Computed values

When ZnMgO2 (alloy, P63mc) is measured, the band gap is 4.5 eV (film).
Q: What does PBEsol give for ZnMgO2 [Pmc2_1]?
A: The calculated energy gap is 2.03 eV.

Q: What does vdW-DF-C09 give for a nanosheet of VBiC2 [P3m1] (1-layer)?
A: The calculated energy gap is 0.00 eV.

Task: estimate the PBE+D2 result for Sn2SeS [P4/mmm].
Answer: calculated energy gap 0.00 eV

Q: What does r2SCAN give for MoW5(010) surface [Cmmm] (8.9 Å thick film)?
A: The calculated energy gap is 0.00 eV.

Q: What does PBEsol give for CuCoGe2(100) surface [Pmn2_1] (7.0 Å thick film)?
A: The calculated energy gap is 0.00 eV.

Task: estimate the r²SCAN+rVV10 result for IrCoMn2Si2 [Pmc2_1].
Answer: calculated energy gap 0.00 eV

Q: What does WC give for a sheet of Ta2Sn2Se7S?
A: The calculated energy gap is 0.00 eV.

Q: What does LDA (VWN) give for a nanosheet of ReMoS4 [Cm] (3 ML)?
A: The calculated energy gap is 0.00 eV.

Task: estimate the PBE0@PBE result for Al2SeS(100) surface [Pmn2_1] (5.6 Å thick film).
Answer: calculated energy gap 1.98 eV

Task: estimate the HSE06@PBE result for the (100) surface of Ga6P5As [C2] (17.6 Å film).
Answer: calculated energy gap 1.70 eV

Q: What does HSEsol give for Cd3Se2Te(11-20) surface [P3m1] (6.6 Å thick film)?
A: The calculated energy gap is 2.25 eV.

Task: estimate the PBE result for the (100) surface of GeSi3 [C2/m] (12.7 Å film, hydrogen-capped).
Answer: calculated energy gap 0.96 eV

When bulk In2O3 (corundum (α), R-3c) is measured, the optical gap is 3.7 eV.
Task: estimate the PBE result for the (0001) surface of corundum-type In2O3 [R-3c] (7.4 Å film).
Answer: calculated energy gap 1.51 eV

In experiments on bulk SnS2 (CdI2 type, P-3m1), the band gap is 2.22 eV (single crystal, 300 K, indirect, allowed transitions, optical absorption).
Q: What does PW91 give for the (001) face of tin(IV) sulfide (SnS2) [Fd-3m] (7.9 Å thick film)?
A: The calculated energy gap is 0.99 eV.

As measured, GaAlO3 (alloy, R-3c) has a band gap of 6.45 eV (film, XPS energy-loss onset).
Q: What does HSE06@PBE give for the (11-20) surface of GaAlO3 [R3c] (7.3 Å film)?
A: The calculated energy gap is 3.95 eV.

Experiment gives bulk InTe (tetragonal TlSe-type, I4/mcm) a band gap of 0.4 eV (77 K, scanning tunnelling spectroscopy).
Task: estimate the LDA result for the (101) face of indium monotelluride (InTe) [I4/mcm] (5.4 Å thick film).
Answer: calculated energy gap 0.48 eV

Q: What does PW91 give for AlSc2YN4 [C2/m]?
A: The calculated energy gap is 0.41 eV.

Task: estimate the PBEsol result for SnGeN2 [Ima2].
Answer: calculated energy gap 0.59 eV

In experiments on bulk InP (cubic (-43m), F-43m), the band gap is 1.35 eV.
Task: estimate the vdW-DF2 result for the (110) face of indium(III) phosphide (InP) (12.5 Å thick film).
Answer: calculated energy gap 1.14 eV

Task: estimate the LDA result for Mg3SSe2 [P3m1].
Answer: calculated energy gap 2.47 eV

Q: What does vdW-DF2 give for GaNi2As [Pmn2_1]?
A: The calculated energy gap is 0.00 eV.

Task: estimate the rVV10 result for Al2CrMnO4Cl4 [Fmm2].
Answer: calculated energy gap 0.26 eV

As measured, Sb2SeTe2 (alloy, R-3m) has a band gap of 0.42 eV (98 K, FTIR).
Q: What does PBE+D3(BJ) give for Sb2SeTe2 [R3m]?
A: The calculated energy gap is 0.18 eV.

Q: What does HSE06@PBE give for the (11-20) surface of ZnSiN2 [R-3m] (8.5 Å film)?
A: The calculated energy gap is 2.58 eV.